Benchmark for C4H10N4O2 (C2/c)

Volume
- calculated, r2SCAN+rVV10: 8.27 Å³/atom
- measured: 9.58 Å³/atom (296 K, diffraction)